First-principles data

1T-PtSe2 [P-3m1], P substituting for Se, under +1.6% of biaxial strain in the (0001) plane, 1 in 18 / PBE+D3(BJ) / lattice constant a: 3.832 angstrom / c-axis lattice parameter: 4.684 angstrom / avg. dopant–NN distance (3 neighbors): 2.421 angstrom / atomic volume change ΔΩ/Ω0: -0.662 %
TiPtS2Se2 [P3m1, trigonal] / rev-vdW-DF2 / lattice constant a: 3.556 angstrom / c-axis lattice parameter: 11.47 angstrom
Zr2Ti2Mg3Cd [I4mm, tetragonal], Ta-for-Zr substitution (Ta_Zr) (site 2 of 2), 25% Ta substitution / DFT-PBEsol / lattice constant a: 4.124 angstrom / c-axis lattice parameter: 18.62 angstrom / avg. dopant–NN distance (12 neighbors): 3.031 angstrom / atomic volume change ΔΩ/Ω0: -2.143 %
Ga4AlAs5 [I-4] / DFT-PBEsol / lattice constant a: 8.995 angstrom / c-axis lattice parameter: 5.689 angstrom
B12GeC2 [Cm, monoclinic], Hg-for-B substitution (Hg_B) (site 2 of 8), 1-in-24 replacement / DFT-PBEsol / lattice constant a: 9.327 angstrom / unit cell dimension b: 5.794 angstrom / c-axis lattice parameter: 5.617 angstrom / avg. dopant–NN distance (6 neighbors): 2.303 angstrom / atomic volume change ΔΩ/Ω0: 5.648 %
InGa4P2As3 [R3m, rhombohedral], Bi-for-As substitution (Bi_As) (next to 3 Ga and 1 In), 8.33% Bi substitution / DFT-PBE / lattice constant a: 4.080 angstrom / c-axis lattice parameter: 50.16 angstrom / avg. dopant–NN distance (4 neighbors): 2.711 angstrom / atomic volume change ΔΩ/Ω0: 1.868 %
HfO2 (hafnia) [P4_2/nmc, tetragonal] / DFT-PBE / lattice constant a: 3.593 angstrom / c-axis lattice parameter: 5.251 angstrom / crystal density: 10.31 g cm⁻³ / avg. NN distance rNN: 2.061 angstrom / shortest interatomic distance: 2.061 angstrom [experimental value: HfO2 (phase not stated): density 10.1 g/cm³]
CuAu-ordered InAlAs2, -2.4% biaxial strain in the (001) plane / DFT-PBEsol / lattice constant a: 4.058 angstrom / c-axis lattice parameter: 6.025 angstrom
ScAlN2 [P3m1], S substituting for N (site 3 of 6), 1 in 18 / DFT-PBE / lattice constant a: 3.334 angstrom / c-axis lattice parameter: 16.13 angstrom / avg. dopant–NN distance (4 neighbors): 2.412 angstrom / atomic volume change ΔΩ/Ω0: 2.954 %
GaAl3O6 [R3, rhombohedral], Ce-for-Al substitution (Ce_Al) (site 3 of 3), 1-in-12 replacement / DFT-PBEsol / lattice constant a: 4.937 angstrom / c-axis lattice parameter: 13.11 angstrom / avg. dopant–NN distance (6 neighbors): 2.317 angstrom / atomic volume change ΔΩ/Ω0: 4.288 %
SnSi5C6 [P3m1, trigonal], N-for-C substitution (N_C) (site 3 of 6), 16.7% N substitution / DFT-PBE / lattice constant a: 3.190 angstrom / c-axis lattice parameter: 15.41 angstrom / avg. dopant–NN distance (4 neighbors): 1.897 angstrom / atomic volume change ΔΩ/Ω0: -0.795 %
ilmenite-type manganese metagermanate, Bi-for-Ge substitution (Bi_Ge), 1-in-8 replacement / DFT-PBEsol / lattice constant a: 5.114 angstrom / c-axis lattice parameter: 14.21 angstrom / avg. dopant–NN distance (6 neighbors): 2.290 angstrom / atomic volume change ΔΩ/Ω0: 2.547 %
HfZrTi2S8 [Pm, monoclinic], Ta-for-Ti substitution (Ta_Ti) (site 1 of 2), 1-in-4 replacement / DFT-PBEsol / lattice constant a: 6.410 angstrom / unit cell dimension b: 3.629 angstrom / c-axis lattice parameter: 9.890 angstrom / avg. dopant–NN distance (7 neighbors): 2.513 angstrom / atomic volume change ΔΩ/Ω0: 0.079 %
SnGe [F-43m] / DFT-PBEsol / lattice constant a: 6.116 angstrom / crystal density: 5.554 g cm⁻³ / avg. NN distance rNN: 2.648 angstrom / mean interatomic distance between germanium and its 4 nearest neighbouring atoms: 2.648 angstrom
Zr4CdAlC2 [P-6m2, hexagonal], Zn-for-Al substitution (Zn_Al), 1-in-4 doping, with -0.75% equibiaxial strain parallel to (0001) / DFT-PBE / lattice constant a: 3.296 angstrom / c-axis lattice parameter: 15.06 angstrom / avg. dopant–NN distance (12 neighbors): 3.170 angstrom / atomic volume change ΔΩ/Ω0: -0.111 %
MgHfSi2O7 [C2, monoclinic], Ga-for-Si substitution (Ga_Si), 1-in-6 replacement / DFT-PBE / lattice constant a: 6.594 angstrom / unit cell dimension b: 8.553 angstrom / c-axis lattice parameter: 4.806 angstrom / avg. dopant–NN distance (4 neighbors): 1.864 angstrom / atomic volume change ΔΩ/Ω0: 1.774 %
HfZr3O8 [Pmm2, orthorhombic], Sc-for-Zr substitution (Sc_Zr) (site 2 of 2), 1-in-6 replacement / DFT-PBE / lattice constant a: 3.624 angstrom / unit cell dimension b: 7.268 angstrom / c-axis lattice parameter: 5.223 angstrom / avg. dopant–NN distance (4 neighbors): 2.104 angstrom / atomic volume change ΔΩ/Ω0: -0.046 %
Ti2AlCu [P4/mmm, tetragonal] / DFT-PBEsol / lattice constant a: 2.792 angstrom / c-axis lattice parameter: 7.554 angstrom
FeCoNi [I4mm] / DFT-PBEsol / lattice constant a: 2.454 angstrom / c-axis lattice parameter: 10.62 angstrom
delta-molybdenum mononitride [P6_3mc, hexagonal], Sn-for-Mo substitution (Sn_Mo) (site 2 of 2), 4.17% Sn substitution / DFT (r2SCAN) / lattice constant a: 5.769 angstrom / c-axis lattice parameter: 5.658 angstrom / avg. dopant–NN distance (6 neighbors): 2.186 angstrom / atomic volume change ΔΩ/Ω0: 1.026 %
GaAl5AsP5 [Pmm2, orthorhombic] / DFT-PBE / lattice constant a: 3.922 angstrom / unit cell dimension b: 11.77 angstrom / c-axis lattice parameter: 5.534 angstrom
Ag3AsO4 (silver(I) arsenate) [P-43n, cubic], P-for-As substitution (P_As), 1-in-4 replacement / DFT-PBE / lattice constant a: 6.200 angstrom / avg. dopant–NN distance (4 neighbors): 1.570 angstrom / atomic volume change ΔΩ/Ω0: -1.514 %
NaBeAs [P6_3/mmc, hexagonal] / DFT-PBEsol / lattice constant a: 3.815 angstrom / c-axis lattice parameter: 8.853 angstrom [experimental value: a = 3.82, c = 8.948 Å (single crystal, powder and single-crystal diffraction)]
SnGeO4 [Cmmm, orthorhombic], Cr-for-Ge substitution (Cr_Ge), 1-in-4 replacement / DFT-PBE / lattice constant a: 6.526 angstrom / unit cell dimension b: 6.630 angstrom / c-axis lattice parameter: 3.094 angstrom / avg. dopant–NN distance (6 neighbors): 1.946 angstrom / atomic volume change ΔΩ/Ω0: -0.016 %
ZrSnS4 [P3m1], Sb substituting for S (site 3 of 4), 6.25% Sb / PBE+D3(BJ) / lattice constant a: 3.649 angstrom / c-axis lattice parameter: 11.73 angstrom / avg. dopant–NN distance (3 neighbors): 2.995 angstrom / atomic volume change ΔΩ/Ω0: 0.835 %
WMo3S5Se3 [Pm, monoclinic], Cl-for-Se substitution (Cl_Se) (next to 3 Mo), 1-in-6 replacement / PBE+D3(BJ) / lattice constant a: 5.526 angstrom / unit cell dimension b: 3.192 angstrom / c-axis lattice parameter: 12.36 angstrom / avg. dopant–NN distance (3 neighbors): 2.526 angstrom / atomic volume change ΔΩ/Ω0: -0.508 %
zincblende SiGe / DFT (r2SCAN) / lattice constant a: 5.546 angstrom / crystal density: 3.922 g cm⁻³ / avg. NN distance rNN: 2.401 angstrom / mean interatomic distance between germanium and its 4 nearest neighbouring atoms: 2.401 angstrom
Hg4Te3Se [P-43m, cubic] / DFT-PBE / lattice constant a: 6.562 angstrom
LiMg7 [P-6m2, hexagonal], Cu-for-Mg substitution (Cu_Mg) (site 3 of 3), 1-in-21 doping, with +0.5% equibiaxial strain parallel to (0001) / DFT-PBEsol / lattice constant a: 6.373 angstrom / c-axis lattice parameter: 4.942 angstrom / avg. dopant–NN distance (12 neighbors): 3.055 angstrom / atomic volume change ΔΩ/Ω0: -2.169 %
gamma-triphosphorus pentanitride / DFT-PBEsol / lattice constant a: 2.618 angstrom / unit cell dimension b: 12.91 angstrom / c-axis lattice parameter: 4.410 angstrom / crystal density: 3.630 g cm⁻³ / avg. NN distance rNN: 1.667 angstrom / mean interatomic distance between phosphorus and its 4 nearest neighbouring atoms: 1.697 angstrom [experimental value: a = 2.613 Å (powder XRD, on the paper's own axes), density 3.65 g/cm³ (γ)]
Pt2SSe2Te [Pm, monoclinic] / PBE+D3(BJ) / lattice constant a: 4.851 angstrom / unit cell dimension b: 3.790 angstrom / c-axis lattice parameter: 6.577 angstrom / angle between the a and c axes of the conventional cell: 91.00 degrees
dyscrasite (Ag3Sb) [Pmm2, orthorhombic], -0.5% biaxial strain in the (001) plane / DFT-PBEsol / lattice constant a: 3.137 angstrom / unit cell dimension b: 4.660 angstrom / c-axis lattice parameter: 5.136 angstrom [experimental value: Ag3Sb (Pmm2): a = 2.979, b = 4.813, c = 5.215 Å (diffraction, on the paper's own axes)]